{"compound": "ScB3N4", "space_group": "Imm2", "system": "at 3 GPa", "method": "GFN1-xTB (tight binding)", "volume [Å³/atom]": 9.0}
{"compound": "In3GaP4", "space_group": "Cm", "system": "+0.5% uniaxial strain along [001]", "method": "r²SCAN", "energy relative to the unstrained cell [meV/atom]": 0.172, "uniaxial stress, positive in tension [GPa]": 0.505}
{"compound": "Co4Tb3Ge4", "space_group": "Fmm2", "method": "GGA-PBE", "volume [Å³/atom]": 17.4}
{"compound": "NiCoGeSi", "space_group": "P21", "method": "GGA-PBEsol", "density of states within about 0.2 eV of the Fermi level [states/eV per atom]": 0.447}
{"compound": "Ga4InAlN6", "space_group": "Cm", "system": "applied [100]–[010] shear of +0.75%", "method": "GGA-PBE", "hole mass (harmonic mean over directions) [m_e]": 0.491, "energy relative to the unstrained cell [meV/atom]": 0.204, "shear stress [GPa]": 0.715}
{"compound": "NbTaHf6C8", "space_group": "C2/m", "system": "biaxial ε∥ = -4.5%, (001) plane", "method": "r²SCAN", "density of states within about 0.4 eV of the Fermi level [states/eV per atom]": 0.204, "mean in-plane stress, positive in tension [GPa]": -31.94}
{"compound": "HgLi6Cl8", "space_group": "Fm-3m", "method": "HSE06@PBE", "calculated smallest direct gap [eV]": 3.838}
{"compound": "rutile SnO2", "space_group": "P42/mnm", "system": "+1.6% biaxial strain in the (001) plane, other dimensions held", "method": "r²SCAN", "hole mass (harmonic mean over directions) [m_e]": 1.468, "energy relative to the unstrained cell [meV/atom]": 7.831, "mean in-plane stress, positive in tension [GPa]": 6.202}
{"compound": "ZrTi3Si4", "space_group": "Pm", "system": "-2.4% uniaxial strain along [100]", "method": "GGA-PBEsol", "longest distance from Ti to its first shell of neighbours [Å]": 2.811, "mean transverse strain [%]": 0.588}
{"compound": "FeAgLa4O8", "space_group": "Cmmm", "method": "r²SCAN", "largest spin moment on one atom [μB]": 3.990}
{"compound": "TiBa3O5", "space_group": "I4/mcm", "method": "GGA-PBE", "volume [Å³/atom]": 18.3}
{"compound": "AgNi", "space_group": "P-6m2", "method": "PET-OMat-S (machine-learned potential)", "remark": "without LO-TO splitting", "highest zone-center phonon [cm-1]": 228}
{"compound": "Na2HOI", "space_group": "Pnma", "method": "GGA-PBEsol", "formation energy [eV/atom]": -1.36}
{"compound": "Pb2OF2", "space_group": "Cmmm", "method": "GGA-PBEsol", "formation energy [eV/atom]": -1.70}
{"compound": "YAgSTe", "space_group": "R3m", "method": "SCAN", "hole mass (harmonic mean over directions) [m_e]": 0.262}
{"compound": "zinc-blende SiGe", "system": "biaxially strained by -2.25% in the (001) plane, cell otherwise fixed", "method": "GGA-PBEsol", "lowest optical phonon at the zone centre (negative if imaginary) [cm⁻¹]": 427.6}
{"compound": "CsCl-type thallium iodide", "space_group": "Pm-3m", "method": "B3PW91", "calculated band gap [eV]": 2.21, "experiment": "TlI (Cmcm): band gap 2.8 eV"}
{"compound": "GaInAs2", "space_group": "P3m1", "system": "biaxial ε∥ = -0.5%, (0001) plane", "method": "revTPSS", "volume [Å³/atom]": 25.5}
{"compound": "WVSe4", "system": "freestanding sheet, +4% in-plane biaxial strain", "method": "MACE-MPA-0 (machine-learned potential)", "energy relative to the unstrained cell [meV/atom]": 30.02, "mean in-plane stress, positive in tension [N/m]": 3.616}
{"compound": "Sb4Se3Te3", "system": "freestanding sheet, +1.5% in-plane biaxial strain", "method": "GGA-PBEsol", "hole mass (harmonic mean over directions) [m_e]": 0.463, "energy relative to the unstrained cell [meV/atom]": 3.219, "mean in-plane stress, positive in tension [N/m]": 1.194}
{"compound": "InHg2AgY4", "space_group": "R-3m", "method": "GGA-PBEsol", "volume [Å³/atom]": 24.5}
{"compound": "ZnK2F2Cl2", "space_group": "I4/mmm", "method": "PET-MAD-S 1.6 (machine-learned potential)", "volume [Å³/atom]": 23.2}
{"compound": "PbB2GeO6", "space_group": "R-3", "system": "-1.5% biaxial strain in the (0001) plane", "method": "HSE06@PBE", "calculated smallest direct gap [eV]": 5.830}
{"compound": "WMo2ReSe8", "space_group": "Pmm2", "method": "GFN1-xTB (tight binding)", "remark": "doubtful: it relaxed to a cell whose proportions differ from the given one's by over 8%", "bulk modulus [GPa]": 45}
{"compound": "SnMg4SiO8", "space_group": "F-43m", "method": "r²SCAN", "volume [Å³/atom]": 10.4}
{"compound": "Ga4In4SSe7", "space_group": "Pm", "system": "uniaxially strained by +1.2% along [010]", "method": "PBE+D3(BJ)", "volume [Å³/atom]": 26.7}
{"compound": "tungsten diselenide", "system": "freestanding sheet", "method": "GGA-PBEsol", "mean in-plane Young's modulus of the sheet [N/m]": 125.8}
{"compound": "Cd2MgS2Se", "space_group": "P3m1", "system": "lattice parameters set to MgZn2S2Se values", "method": "r2SCAN+D3(BJ)-ATM", "calculated smallest direct gap [eV]": 2.058}
{"compound": "wurtzite ZnSe", "space_group": "P63mc", "system": "+1% uniaxial strain along [0001]", "method": "PW91", "calculated smallest direct gap [eV]": 1.309, "experiment": "unstrained ZnSe (hexagonal, P63mc): band gap 2.79 eV"}
{"compound": "BST50", "space_group": "Fm-3m", "system": "biaxial ε∥ = +0.5%, (001) plane", "method": "GGA-PBEsol", "electron effective mass [m_e]": 0.56}
{"compound": "Rb2SiF6", "space_group": "Fm-3m", "system": "+1% uniaxial strain along [111], other dimensions held", "method": "mBJ", "calculated band gap [eV]": 11.72}
{"compound": "ScAlO3", "space_group": "R3", "system": "R3 order with 62% unlike pairs", "method": "rigid-ion Morse (force field)", "volume [Å³/atom]": 10.1, "experiment": "ScAlO3 (Pnma): volume 9.30 Å³/atom (diffraction)"}